Simulation summary

MgZnCdSe3 [No. 4] was studied in PET-OMat-S (machine-learned potential), where its VRH shear modulus G equals 18.57 GPa, its Hill-averaged Young's modulus equals 49.45 GPa, its highest Γ-point phonon frequency of the simulation cell equals 269.4 cm⁻¹, its alloy formation enthalpy from the Cmc21 parent compounds MgZn2Se3 and MgCd2Se3 equals 1.516 meV per atom, its Poisson's ratio (Voigt–Reuss–Hill average) equals 0.331 and its aggregate compressional wave velocity VP equals 4.021 km/s. Within r2SCAN, RuRh5 [No. 65] is found to have a wavenumber of the lowest-lying optical phonon at the Brillouin zone centre (negative if imaginary) of 154.1 cm⁻¹. Measurements on NaNO2 (Imm2) at ambient pressure find a volume of 13.00 Å³/atom (30 K, diffraction). ferroelectric sodium nitrite (at 5 GPa) was studied in PBEsol, where its cell volume per atom equals 11.5 A^3/atom. MgH4O2Cl2 [No. 12] was studied in r2SCAN+D3(BJ), where its static k value equals 5.8. Y2PdTe [No. 160] was studied in PBEsol, where its wavenumber of the lowest-lying optical phonon at the Brillouin zone centre (negative if imaginary) equals 96.47 cm⁻¹, its phonon-induced electrical resistivity parallel to the basal plane at 300 K equals 72.83 μΩ-cm, its phonon-limited resistivity along the c axis at 300 K equals 100.7 μΩ-cm, its electron-phonon coupling constant λ equals 0.329 and its electron mean free path (EMFP) at 300 K equals 5.920 nm. SrZrAs2O8 [C2/m] was studied in SevenNet-l3i5 (machine-learned potential), where its wavenumber of the lowest-lying optical phonon at the Brillouin zone centre (negative if imaginary) equals -32.72 cm⁻¹. Within r2SCAN, InBNAs [No. 160] is found to have an E_form of -0.19 eV atom⁻¹. Within HSE06, K2Tl3InI6 [No. 5] (remark: doubtful) is found to have a directionally averaged hole effective mass (harmonic mean) of 0.731 m0. Within PBEsol, Ti3Mo [No. 38] is found to have a calculated band-gap energy of 0.00 eV. Within r2SCAN, Mg2Ge2PN3 [No. 5] is found to have a cell volume per atom of 13.8 A^3/atom. In the lab, SnO2 (tetragonal, P42/mnm) shows a formation enthalpy of -577.6 kJ/mol, or -1.995 eV/atom (298.15 K). fluorite-type tin dioxide was studied in PBEsol, where its E_form equals -1.51 eV atom⁻¹. Within PBEsol, hafnium diantimonide [No. 129] is found to have an intrinsic resistivity at 300 K of 32.7 μΩ-cm. La2CdSi2 [No. 71] was studied in PBEsol, where its compression modulus equals 68 GPa. FrPtH [No. 63] was studied in PET-MAD-S 1.6 (machine-learned potential), where its wavenumber of the lowest-lying optical phonon at the Brillouin zone centre (negative if imaginary) equals 13.70 cm⁻¹. Within SCAN, ZrZnAl2 [No. 123] is found to have an electronic density of states near the Fermi level (within about 0.2 eV) of 0.243 states/eV per atom. K5H4Br [No. 71] was studied in r2SCANh, where its calculated band-gap energy equals 4.61 eV. InAl2P3 [No. 119] (on the lattice of InAl2As3) was studied in PBEsol, where its calculated band-gap energy equals 1.32 eV. Sn2Bi2STe4 [R3m] (on the lattice of Ge2Bi2STe4) was studied in LDA, where its calculated band-gap energy equals 0.00 eV. As measured, Ba2BiTaO6 (R-3) has a band gap of 3.2 eV (film, 40 nm, optical absorption). Ba2BiTaO6 [No. 148] (-1% biaxial strain in the (10-10) plane) was studied in PBEsol (remark: doubtful: the cells may differ in a second way, such as a distortion that only some of them made, so their differences needn't come from the stated change), where its calculated band-gap energy equals 2.28 eV. TaMo5 [P-1] was studied in r2SCAN, where its electronic density of states near the Fermi level (within about 0.4 eV) equals 0.490 states/eV per atom and its highest Γ-point phonon frequency of the simulation cell equals 261.4 cm⁻¹. beryllium sulfide [No. 164] was studied in LDA, where its cell volume per atom equals 15.0 A^3/atom. Within PET-MAD-S 1.6 (machine-learned potential), Ir2Zn3 [No. 166] is found to have a wavenumber of the lowest-lying optical phonon at the Brillouin zone centre (negative if imaginary) of 76.93 cm⁻¹. Within r2SCAN+D3(BJ)-ATM, Al3VO4Cl4 [Fmm2] is found to have a cell volume per atom of 15.3 A^3/atom. As measured, AuIn2 (Fm-3m) has a volume of 22.91 Å³/atom (diffraction). AuIn2 [No. 15] was studied in MACE-MPA-0 (machine-learned potential), where its cell volume per atom equals 23.1 A^3/atom.